{"compound": "A15 Nb₃In", "method": "PET-OMAD-S (machine-learned potential)", "cell volume per atom [Å³/atom]": 18, "observed": "volume 18.64 Å³/atom (diffraction)"}
{"compound": "ordered Ta₀.₅Nb₀.₅W", "space_group": "No. 216", "system": "with the lattice vectors of TaW₂Mo", "method": "r²SCAN", "density of states within about 0.2 eV of the Fermi energy [states/eV per atom]": 0.644, "average band velocity magnitude at EF [10⁵ m/s]": 7.289, "unscreened plasma energy averaged over polarisation directions [eV]": 8.191, "orientation-averaged ρλ product [10⁻¹⁶ Ω m²]": 6.331}
{"compound": "perovskite-type YRh₃B", "method": "GGA-PBEsol", "remark": "without LO-TO splitting", "maximum zone-center phonon frequency (no LO-TO splitting) [1/cm]": 548}
{"compound": "hafnium titanium carbide HfTi₂C₃", "space_group": "No. 139", "method": "GGA-PBEsol", "basal-plane ρλ [10⁻¹⁶ Ω m²]": 34.76, "ρ × λ parallel to the c axis [10⁻¹⁶ Ω m²]": 29.46, "VRH Poisson's ratio": 0.209, "longitudinal acoustic velocity (polycrystalline average) [km s⁻¹]": 7.910, "S-wave velocity of the polycrystalline material [km s⁻¹]": 4.799, "θD^el [K]": 715.4}
{"compound": "B3 beryllium telluride", "method": "GGA-PBE", "stiffness matrix element C44 [GPa]": 49.69, "VRH Poisson's ratio": 0.212, "longitudinal acoustic velocity (polycrystalline average) [km s⁻¹]": 4.729, "S-wave velocity of the polycrystalline material [km s⁻¹]": 2.860, "θD^el [K]": 332.3}
{"compound": "hafnium titanium carbide Hf₂TiC₃", "space_group": "No. 71", "system": "with the lattice vectors of Nb₂TiC₃", "method": "GGA-PBEsol", "nearest-neighbor distance averaged over all atoms [Å]": 2.179, "average distance from the Hf site to its 6 nearest neighbors [Å]": 2.215}
{"compound": "yttrium nickel antimonide YNiSb", "space_group": "No. 216", "method": "GGA-PBEsol", "remark": "without LO-TO splitting", "maximum zone-center phonon frequency (no LO-TO splitting) [1/cm]": 202}
{"compound": "zinc blende ZnO", "system": "uniaxial strain ∥ [001]: -1%", "method": "PBEsol on HSE06 bands + spin-orbit coupling", "directionally averaged electron mobility at 300 K [cm²/Vs]": 306.9, "electron mobility μe in the loading direction at T = 300 K [cm²/Vs]": 312.1, "mean transverse electron mobility (⊥ to the loading axis, 300 K) [cm²/Vs]": 304.3, "observed": "ZnO (P63mc): electron mobility 190 cm²/(V s) (9e+16 carriers per cm³, 298 K, Hall mobility, n-type, before plasma treatment, van der Pauw)"}
{"compound": "InBPSb", "space_group": "No. 160", "method": "GGA-PBEsol", "S-wave velocity of the polycrystalline material [km s⁻¹]": 2.939, "θD^el [K]": 349.5}
{"compound": "AlBNP", "space_group": "No. 160", "system": "sheared by +1.5% between the [11̄00] and [0001] axes", "method": "vdW-DF2", "theoretical energy band gap [eV]": 1.4}
{"compound": "elemental silicon-II", "method": "GFN1-xTB (tight binding)", "cell volume per atom [Å³/atom]": 17, "observed": "Si (Fd-3m): volume 20.02 Å³/atom (300 K, diffraction)"}
{"compound": "In3BN4", "space_group": "P-43m", "method": "LDA", "alloy formation enthalpy from the F4̄3m parent compounds BN and InN [meV atom⁻¹]": 296.6}
{"compound": "Li3Ga2", "space_group": "R-3m", "method": "GGA-PBEsol", "phonon resistivity ρph perpendicular to c at T = 300 K [μΩ cm]": 10.49, "phonon-induced electrical resistivity in the c direction at 300 K [μΩ cm]": 14.66, "electron-phonon coupling constant λ": 0.345, "electronic mean free path at T = 300 K [nm]": 13.36}
{"compound": "rock salt potassium bromide", "method": "GGA-PBE", "remark": "without LO-TO splitting", "maximum zone-center phonon frequency (no LO-TO splitting) [1/cm]": 101, "observed": "KBr (Fm-3m): highest zone-centre phonon 115 cm⁻¹ (film, far-infrared transmission)"}
{"compound": "Sr2SeO", "space_group": "P4/mmm", "method": "GGA-PBEsol", "B0 [GPa]": 56}
{"compound": "purple plague (gold dialuminide)", "space_group": "No. 225", "method": "PET-OMAD-S (machine-learned potential)", "cell volume per atom [Å³/atom]": 18, "observed": "volume 18.00 Å³/atom (diffraction)"}